{"compound": "L12-ordered AgCu3", "system": "biaxially strained by -1% in the (001) plane", "method": "GGA-PBEsol", "volume [Å³/atom]": 12.6}
{"compound": "rhombohedral AlGaP2", "space_group": "R3m, rhombohedral", "system": "biaxially strained by +3% in the (0001) plane", "method": "MACE-MPA-0 (machine-learned potential)", "volume [Å³/atom]": 21.7}
{"compound": "antifluorite Na2O", "method": "PET-OMat-S (machine-learned potential)", "volume [Å³/atom]": 14.5, "measured": "volume 14.25 Å³/atom (diffraction)"}
{"compound": "trigonal Sn2S3Se", "space_group": "P3m1, trigonal", "system": "biaxially strained by -0.75% in the (0001) plane", "method": "PET-OMAD-S+D3(BJ) (machine-learned potential)", "volume [Å³/atom]": 21.6}